Q: What does PBEsol give for tetragonal ScZn$_{2}$Ge$_{2}$ in I4/mmm, no. 139?
A: The ΔH$_{f}$ is -0.24 eV per atom.

Experiment gives TiO2 (TiO2 (B), C2/m) a band gap of 3.0 eV (n-type).
Q: What does GFN1-xTB (tight binding) give for TiO$_{2}$(B) in C2/m, no. 12 (uniaxial [010] strain of +1.5%)?
A: The calculated bandgap is 2.07 eV.

Q: What does PBEsol give for trigonal SnSi$_{2}$Ge$_{3}$ in P3m1, no. 156?
A: The lattice parameter along the a axis is 4.058 angstrom, the unit-cell edge length c is 9.947 angstrom, the density ρ is 4.596 g/cm^3, the average distance from each atom to its closest neighbor is 2.435 angstrom, the min. Ge–1NN distance is 2.400 angstrom and the longest Ge bond length in the first coordination shell is 2.638 angstrom.

Q: What does PBEsol give for Cs2AuGaI6 in P4/mmm (remark: doubtful: it includes the strain energy of another functional's geometry)?
A: The ΔH$_{f}$ is -1.13 eV per atom.

Q: What does PET-OMat-S (machine-learned potential) give for orthorhombic Ti$_{2}$TaNi$_{3}$Ge$_{3}$ in Amm2, no. 38?
A: The bulk modulus K is 163 GPa.

Task: estimate the revPBE result for cristobalite-type BPO4 in I-4.
Answer: calculated minimum direct band gap 7.340 eV

Task: estimate the PBEsol result for Ga2AlSb3 in P3m1 (remark: doubtful: the gap is so narrow that the bands may be crossed or inverted).
Answer: calculated bandgap 0.06 eV

Task: estimate the r2SCAN result for cubic PbTiO3 in Pm-3m (started as Pm-3m).
Answer: energy per atom referenced to the P4mm structure 30.97 meV/atom

Q: What does vdW-DF-C09 give for orthorhombic SrRuO$_{3}$ in Cmcm, no. 63?
A: The ΔH$_{f}$ is -2.12 eV per atom.

Task: estimate the PBEsol result for trigonal Ga$_{3}$AlP$_{2}$Sb$_{2}$ in P3m1, no. 156.
Answer: ΔH$_{f}$ -0.22 eV per atom

Task: estimate the PET-MAD-S 1.6 (machine-learned potential) result for trigonal InGaSb$_{2}$ in P3m1, no. 156.
Answer: atomic volume 32.0 Å3/atom

Experimentally, unstrained AuSn (P63/mmc) has a volume of 22.35 Å³/atom (diffraction).
Task: estimate the PBE result for δ-AuSn in P63/mmc (+1% uniaxial strain along [1-100]).
Answer: atomic volume 23.9 Å3/atom

In the lab, FeCo (Pm-3m) shows a volume of 11.66 Å³/atom (diffraction).
Q: What does PBEsol give for B2 FeCo?
A: The atomic volume is 11.0 Å3/atom.

Task: estimate the r2SCAN result for tetragonal Pt$_{5}$Rh$_{3}$ in I4/mmm, no. 139 (+1% (001) biaxial strain, out-of-plane dimension fixed).
Answer: calculated bandgap 0.00 eV

Task: estimate the r2SCAN result for monoclinic In$_{3}$Cu$_{5}$O$_{4}$ in Cm, no. 8 (at 7.5 GPa).
Answer: lattice parameter along the a axis 5.743 angstrom, b 5.968 angstrom, unit-cell edge length c 10.18 angstrom, density ρ 6.915 g/cm^3, average distance from each atom to its closest neighbor 1.895 angstrom and min. Cu–1NN distance 1.779 angstrom

Q: What does PW91 give for D022 VAl$_{3}$ in I4/mmm, no. 139 (remark: doubtful)?
A: The density of states N(E) averaged over approximately E$_{F}$ ± 0.2 eV is 0.206 states/eV per atom.